Simulation summary

| Crystal | Symmetry | System | Functional | Calculated E_g (direct) [eV] | experimental value |
|---|---|---|---|---|---|
| zinc-blende aluminum nitride | - | - | GGA-PBE | 3.938 | AlN (F-43m): smallest direct gap 5.93 eV (film, spectroscopic ellipsometry) |
| orthorhombic BTO | - | -3% biaxial (001) strain at constant perpendicular cell length | optB88-vdW | 2.277 | unstrained BaTiO3 (P4mm): smallest direct gap 3.05 eV (298 K, optical absorption) |
| monoclinic Sn₃GeO₄ | Cm | - | PBE0 | 2.961 | - |
| ScInO3 | R32 | +1% biaxial strain in the (0001) plane | PBE0 | 5.309 | - |
| monoclinic scandium aluminum indium nitride (Sc₄AlInN₆) | C2/m | - | optB86b-vdW | 1.130 | - |
| trigonal Ge₂Si | P3̄m1 | - | HSE06 hybrid DFT | 1.386 | - |
| rock-salt CsF | Fm-3m | - | HSE06@PBE | 7.727 | - |
| tetragonal GeSnO₄ | P4̄m2 | - | GW (G0W0 from PBE) | 1.371 | - |
| BaMgSe2 | R-3m | at 6 GPa | GW (G0W0 from PBEsol) | 3.314 | - |
| GeBi4Te7 | P-3m1 | +2% biaxial strain in the (0001) plane | vdW-DF-cx | 0.326 | unstrained GeBi4Te7 (P-3m1): band gap 0.22 eV (0 K, intrinsic conductivity against temperature) |
| rhombohedral BiSb₃Se₃Te₃ | R3m | - | HSE03 | 0.197 | - |
| tetragonal GaN₅O₁₄ | I4̄ | - | r2SCAN+D3(BJ) | 2.060 | - |
| monoclinic SiO₂ (silica) | C2 | - | HSE06+D3(BJ)-ATM | 7.421 | SiO2 (P42/mnm): optical gap 8.75 eV (single crystal, 290 K, optical absorption threshold) |
| LiGeTaO5 | C2/c | +2.4% uniaxial strain along [010] | HSE06@PBE | 5.794 | - |
| rhombohedral Cs₂HF | R3̄m | -1.2% strain applied along the [0001] axis | GGA-PBE | 3.477 | - |
| monoclinic indium gallium nitride (InGa₂N₃) | Cm | - | HSE06@PBE | 1.756 | - |